DFT results

A neutral Mo vacancy in WMo [Cmme] (under -1.6% of biaxial strain in the (001) plane ({110} on the underlying cubic axes), 36-atom cell) was studied in GGA-PBEsol, where its density of states within about 0.4 eV of the Fermi energy equals 0.551 states/eV per atom.

Within PBE+D3(BJ), GaSr3N3 [#176] is found to have a formation energy of -0.75 eV/atom.

Ga2In2As3N [#42] was studied in PET-OMAD-S (machine-learned potential), where its bulk modulus K equals 73 GPa.

A (010)-oriented surface of monoclinic hafnium oxide [#14] (7.8 Å film) was studied in HSE06, where its IP equals 4.68 eV.

A (110)-oriented surface of Ni2FeMn [#47] (8.1 Å film) was studied in GGA-PBEsol (remark: not the ground state), where its magnetic moment equals 1.75 μ_B/atom.

Within rev-vdW-DF2, a (101)-oriented surface of diplatinum silicide [#139] (16.4 Å film) is found to have a calculated band gap Eg of 0.00 eV.

Within rev-vdW-DF2, a sheet of rhombohedral GeSe [R3m] (1 layer) is found to have a calculated band gap Eg of 2.26 eV. In experiments on GeSe (Pnma), the band gap is 1.26 eV (nanostructure, 4 layers, diffuse reflectance).

A neutral Hf self-interstitial (Hf_i) in ZrHf2S4Se2 [#12] (27-atom cell, from the pure elements) was studied in PBE+D3(BJ), where its energy of formation equals -1.58 eV.

Within GGA-PBEsol, a neutral Hf vacancy defect (VHf) in ZrHfCN [#160] (28-atom cell) is found to have a density of states within about 0.4 eV of the Fermi energy of 0.173 states/eV per atom.

A (110)-oriented surface of Fe2KS3 [#63] (6.7 Å film) was studied in LDA (remark: doubtful), where its density of states within about 0.2 eV of the Fermi energy equals 0.511 states/eV per atom.

zincblende silicon carbide was studied in GGA-PBEsol, where its linear birefringence (e-ray index minus o-ray index) equals 0.000. In experiments on SiC (hexagonal (synthetic moissanite), P63mc), the size of the birefringence is 0.043 (single crystal, at 589 nm).

An ultrathin sheet of molybdenum ditelluride was studied in revPBE, where its work function Φ equals 4.49 eV.

A (100)-oriented surface of α-magnesium hydride [#136] (13.5 Å film) was studied in r2SCAN+D3(BJ), where its IP equals 6.42 eV.

Within GGA-PBE, ZrTiO4 [C2/m] is found to have a calculated min. direct gap of 3.373 eV. Measurements on ZrTiO4 (alloy, Pbcn) find a band gap of 3.65 eV (diffuse reflectance at room temperature).

A (111) film of NiAs2 (about 10 Å thick, with P for the outermost As) was studied in LDA, where its work function Φ equals 5.19 eV.

Neutral antisite Se on the S sublattice (SeS) in MoSSe [#187] (24-atom cell, from the pure elements) was studied in revPBE (remark: doubtful: it includes the strain energy of another functional's geometry), where its energy of formation equals 0.36 eV.